When C15H13Cl2N5Zn (C2/c, monoclinic) is calculated with HSE06 hybrid DFT, the calculated E_gap is 3.5 eV.

Measurements on AgZn (Pm-3m) find a Debye temperature of 217 K (from the low-temperature heat capacity, on a polycrystal). We ran r2SCAN meta-GGA on AgZn (I41/amd) (remark: metallic, and in good metals electrons carry most of the heat) and found that its B/G ratio is 4.45, its longitudinal speed of sound is 3.85 km/s, its transverse wave speed cT is 1.60 km/s, its mean acoustic wave velocity is 1.81 km/s, its Debye temperature θD is 216 K and its κL,min is 0.63 W m⁻¹ K⁻¹.

When CaLa2InN (P4/mmm) is calculated with r2SCAN+rVV10, the unscreened free-carrier plasma energy ħω_p is 1.79 eV, the smallest eigenvalue of the unscreened plasma frequency tensor is 1.71 eV, the lowest plasmon energy is 10.84 eV, the solar absorptance of an opaque sample is 54 %, the T_lum (film thickness 10 nm) is 29 % and the width of the photon-energy range with hyperbolic dispersion is 0.00 eV.

We ran HSE06 hybrid DFT on DyLi3Sb2 (P-3m1, trigonal) (remark: 4f levels left out) and found that its calculated direct band gap is 1.36 eV.

We ran r2SCAN meta-GGA on Zn3AgSr2 (Cm, monoclinic) and found that its B0 is 41 GPa.

When Al2Se5 (I4/m, tetragonal) is calculated with r2SCAN+rVV10, the energy separation ΔE to the next valence band is 0.13 eV.

We ran r2SCAN meta-GGA on Sc4C2P (Cmcm, orthorhombic) and found that its shear modulus μ is 84.7 GPa, its Young's modulus E is 207 GPa, its Poisson ratio (ν) is 0.23, its D_calc is 3.55 g/cm³, its bulk modulus of elasticity is 126 GPa and its universal elastic anisotropy (AU) is 0.14.

We ran r2SCAN+U+rVV10 on KCu2MnCl6 (C2/c) and found that its density of electronic states at εF is 0.68 per eV per atom.

We ran HSE06 hybrid DFT on PuCr2Ba3O9 (P-3m1, trigonal) and found that its max. abs. magnetic moment per Cr atom (within atomic spheres) is 2.41 μ_B.

When GaZn2Pt4Ti (P4/mmm, tetragonal) is calculated with r2SCAN meta-GGA, the unscreened free-carrier plasma energy ħω_p is 5.24 eV, the smallest eigenvalue of the unscreened plasma frequency tensor is 1.37 eV, the lowest plasmon energy is 13.42 eV, the solar absorptance of an opaque sample is 42 %, the T_lum (film thickness 10 nm) is 23 % and the width of the photon-energy range with hyperbolic dispersion is 0.29 eV.

We ran r2SCAN+U+rVV10 on VHI4 (C2/c, monoclinic) and found that its average atomic basin volume of vanadium from Bader analysis is 11.6 Å³, its average atomic basin volume of hydrogen from Bader analysis is 5.4 Å³ and its average atomic basin volume of iodine from Bader analysis is 44.5 Å³.

When RuTa3 (P4/mmm, tetragonal) is calculated with r2SCAN meta-GGA, the formation energy is -0.3 eV/atom.